First-principles data

With LDA, we obtain for InAlN2 in P3m1 a volume of 13 Å^3/atom.

With Tersoff (force field), we obtain for GeSi3 in P3m1 (+1.6% uniaxial strain along [0001]) a volume of 21 Å^3/atom.

With GGA-PBEsol, we obtain for Pt3NiGe2Si2 in Pm a volume of 15 Å^3/atom.

With GGA-PBE, we obtain for CdMgO4Zn2 in Amm2, orthorhombic (+0.75% [010] uniaxial strain) a volume of 14 Å^3/atom.

Calculations on Al10TiW in P312, trigonal with GGA-PBEsol yield a volume of 16 Å^3/atom.

With MACE-MPA-0 (machine-learned potential), we obtain for LiScO2 in R-3m a volume of 10 Å^3/atom.

Calculations on S4SnTi in P-4m2, tetragonal with GGA-PBEsol yield a volume of 20 Å^3/atom.

With PW91, we obtain for PSbScV in P63mc, hexagonal (at 20 GPa) a volume of 16 Å^3/atom.

Calculations on L12 Cu3Pd (under biaxial strain of +1% in the (111) plane) with PET-OMAD-S (machine-learned potential) yield a volume of 12 Å^3/atom. In the lab, unstrained Cu3Pd (Pm-3m) shows a volume of 12.56 Å³/atom (diffraction).

Calculations on spinel CoNi2S4 in Fd-3m, cubic (at 4 GPa) with PET-OMat-S (machine-learned potential) yield a volume of 14 Å^3/atom.

Calculations on AlGaO3 in I4/mcm, tetragonal (at 16 GPa) with MACE-MPA-0+D3(BJ) (machine-learned potential) yield a volume of 9 Å^3/atom.

With LDA, we obtain for L21 Cu2NiSn a volume of 13 Å^3/atom. When Cu2NiSn (Fm-3m) is measured, the volume is 13.26 Å³/atom (diffraction).